* Ti₃Re (#225): DFT (r2SCAN) incompressibility 171 GPa
* V9O17 (P-1): r2SCAN+U shear modulus G 105 GPa, modulus of elasticity 271 GPa
* rock-salt ScAs (Fm-3m), temperature: 300, grain: 20: hybrid DFT (HSE06) (remark: without scattering by electrons; metallic, and in good metals electrons carry most of the heat; the lattice part leaves out scattering by electrons, so may be too high) largest principal value of the lattice thermal conductivity tensor at 300 K (HSE06, phonon BTE) 40.79 W/m-K, directionally averaged lattice thermal conductivity κ_L of the isotopically pure crystal at 300 K from the HSE06 phonon BTE 40.79 W/m-K, lattice thermal conductivity κ_a at 300 K (Boltzmann transport, HSE06 hybrid functional) 40.79 W/m-K, κ_L along b at 300 K (BTE, HSE06) 40.79 W/m-K, phonon thermal conductivity along c at 300 K from Boltzmann transport calculations with the HSE06 hybrid functional 40.79 W/m-K
* LiBa₂Zn (#160): rev-vdW-DF2 total magnetic moment per atom 0.0 μB/atom
* scheelite-type barium tungsten oxide: B3LYP (remark: without LO-TO splitting) highest optical phonon frequency at Γ 937 cm-1 [experiment: highest zone-centre phonon = 926 cm⁻¹ (scheelite, single crystal, 300 K, Raman scattering)]
* La3NiPd (C2/m): r2SCAN+rVV10 mean atomic volume 27 Å^3/atom
* zinc-blende beryllium sulphide (#216): DFT (r2SCAN) electronic dielectric permittivity ε_el (r2SCAN meta-GGA) 4.93
* In₂AlP₃ (#119): DFT (r2SCAN) λ (r2SCAN, 0.05 holes/atom) 0.236, r2SCAN ω_ln for hole doping of 0.05 per atom 18.3 meV, r2SCAN-based critical temperature for superconductivity in anisotropic theory under p-type doping of 0.05 holes per atom 0.0 K, r2SCAN T_c for p-type doping of 0.05 holes per atom 0.0 K
* Ba3Sn2 (P43212): derived from AMSET without the carriers' screening of phonons (r2SCAN's bands fitted to HSE06's, with spin-orbit coupling), and from the phonons' Boltzmann equation (r2SCAN+rVV10) ZT_max (p-type, T = 900 K, κ_ph scaled from 300 K) 1.034
* TiV₃ (#129): DFT (r2SCAN) E_f 0.0 eV atom⁻¹
* Sb₃AsTe₆ (#8): r2SCAN+D4 mean atomic volume 32 Å^3/atom
* TiGeSb (#129): DFT (r2SCAN) mean atomic volume 19 Å^3/atom [experiment: volume = 18.76 Å³/atom (295 K, diffraction)]
* tricopper germanide (Cu₃Ge) (#221), (211) surface: DFT (r2SCAN) surface energy γ 1.2 J/m2
* LiRuF₆ (#148): Boltzmann equation in r2SCAN wave-like tunneling fraction of the lattice thermal conductivity at 300 K from the Boltzmann transport equation with r2SCAN 17.00 %, r2SCAN Boltzmann-equation mean phonon linewidth relative to frequency at 300 K 7.20 %
* monoclinic cobalt(II) metavanadate: r2SCAN+U computed smallest direct band-gap energy E_g,dir 2.40 eV
* RbCaF3 (Pnma): DFT (r2SCAN) vertical energy gap from the conduction band edge to the next band up 2.03 eV, minimum energy spacing between the highest and second-highest valence bands near the band edge 0.00 eV, hole effective mass in the lightest direction 6.54 m_0, hole effective mass in the heaviest direction 6.70 m_0, energy separation between the VBM and the opposite-spin valence band edge 0.00 eV, vertical energy spacing from the valence band edge to the next band below 0.01 eV